BEEF-vdW predicts that GaZrPd₂ (Fm3̄m, #225) has a volume per atom of 17.1 Å3/atom.
Experiment gives KCl (Fm-3m) a volume of 31.15 Å³/atom (diffraction). SCAN predicts that rock-salt KCl (Fm-3m) has a volume per atom of 30.5 Å3/atom.
In experiments on SnGeS3 (P21/c), b = 10.22, c = 6.873 Å (on the paper's own axes). r2SCAN+D3 gives SnGeS₃ (P2₁/c, #14) a cell length a of 7.334 Å, a lattice parameter b of 10.232 Å, a length of lattice vector c of 6.837 Å and a unit cell parameter beta of 105.45 deg.
Experiment gives MoSi2 (I4/mmm) a volume of 13.42 Å³/atom (diffraction). r2SCAN+D4 gives α-MoSi₂ a volume per atom of 13.2 Å3/atom.
When BeI2 (phase not stated) is measured, the formation enthalpy is -192.5 kJ/mol, or -0.665 eV/atom (298.15 K). B3LYP predicts that BeI2 (I41/acd) (remark: it relaxed far from the starting structure) has a heat of formation of -0.74 eV per atom.
revTPSS gives V₂CAs (P6₃/mmc, #194) a volume per atom of 11.6 Å3/atom.
HSE predicts that WCl6 (R-3) has a calculated minimum direct energy gap of 2.99 eV.
revPBE gives NbSbO₄ (Pna2₁, #33) an ε_inf of 5.61.